GGA-PBE run on bcc vanadium finished: density of states within about 0.2 eV of the Fermi energy = 1.710 states/eV per atom, avg. Fermi velocity v_F = 4.082 10⁵ m/s
optB86b-vdW run on NiAuMg2 (P4/mmm), (110) plane strained biaxially by -0.5% finished: density of states within about 0.2 eV of the Fermi energy = 0.449 states/eV per atom, avg. Fermi velocity v_F = 6.801 10⁵ m/s
GGA-PBEsol run on NbTi2MoN4 (P4/mmm), lattice fixed to that of HfTi2MoN4 finished: density of states within about 0.2 eV of the Fermi energy = 0.555 states/eV per atom
GGA-PBE run on InAlPSb (P3m1), +1% biaxial strain in the (10-10) plane finished: density of states within about 0.2 eV of the Fermi energy = 0.087 states/eV per atom, E(ε) − E(0) = 1.741 meV atom⁻¹, average in-plane stress (tensile positive) = 0.980 GPa
r2SCAN meta-GGA run on VTaC2 (P4/mmm) finished: density of states within about 0.2 eV of the Fermi energy = 0.491 states/eV per atom, avg. Fermi velocity v_F = 5.339 10⁵ m/s
DFT-LDA run on ScAg2Mg (Fm-3m) finished: density of states within about 0.2 eV of the Fermi energy = 0.733 states/eV per atom, avg. Fermi velocity v_F = 4.893 10⁵ m/s
DFT-LDA run on WZrC2 (R-3m) finished: density of states within about 0.2 eV of the Fermi energy = 0.283 states/eV per atom, avg. Fermi velocity v_F = 6.082 10⁵ m/s
r2SCAN meta-GGA run on TiCoSi4 (Amm2) finished: density of states within about 0.2 eV of the Fermi energy = 0.535 states/eV per atom
r2SCAN meta-GGA run on In4P3As (R-3m), -1.6% biaxial strain in the (10-10) plane finished: density of states within about 0.2 eV of the Fermi energy = 0.447 states/eV per atom
AM05 run on alpha-tungsten finished: density of states within about 0.2 eV of the Fermi energy = 0.442 states/eV per atom, avg. Fermi velocity v_F = 8.300 10⁵ m/s, G_VRH = 160.5 GPa, modulus of elasticity (Hill average) = 415.5 GPa, C11 = 564.4 GPa, C12 = 223.3 GPa; vs lab value: shear modulus 161 GPa (polycrystal, 293 K), Young's modulus 390 GPa (fibre, tensile), C11 522.7 GPa (single crystal, 298 K, ultrasonic pulse superposition), C12 198 GPa (cubic, single crystal, 293 K)
r2SCAN meta-GGA run on AgGa (Pm-3m) finished: density of states within about 0.2 eV of the Fermi energy = 0.349 states/eV per atom, C11 = 67.21 GPa, C12 = 81.31 GPa, C44 = 0.83 GPa
GGA-PBEsol run on AlGaCdS4, two-dimensional structure finished: density of states within about 0.2 eV of the Fermi energy = 0.244 states/eV per atom
r2SCAN meta-GGA run on L12 La3In (Pm-3m), (110) plane strained biaxially by -1% finished: density of states within about 0.2 eV of the Fermi energy = 1.358 states/eV per atom, E(ε) − E(0) = 1.385 meV atom⁻¹, average in-plane stress (tensile positive) = -0.747 GPa
rSCAN run on Ni4HfZrSi4 (Cmmm), uniaxial [010] strain of +1%, laterally clamped finished: density of states within about 0.2 eV of the Fermi energy = 0.516 states/eV per atom
LDA (VWN) run on fct iron platinum, (001) plane strained biaxially by +0.5% finished: density of states within about 0.2 eV of the Fermi energy = 0.694 states/eV per atom, avg. Fermi velocity v_F = 4.832 10⁵ m/s, spin polarization near the Fermi level = -31.04 %, maximum local spin moment = 2.829 μ_B; vs lab value: FePt (P4/mmm): ordered moment 2.8 μB (for Fe, by neutron diffraction, on a bulk sample)
GGA-PBEsol run on AgAl (P-6m2), under uniaxial strain of +2.4% in the [0001] direction (remark: doubtful) finished: density of states within about 0.2 eV of the Fermi energy = 0.271 states/eV per atom, E(ε) − E(0) = 3.940 meV atom⁻¹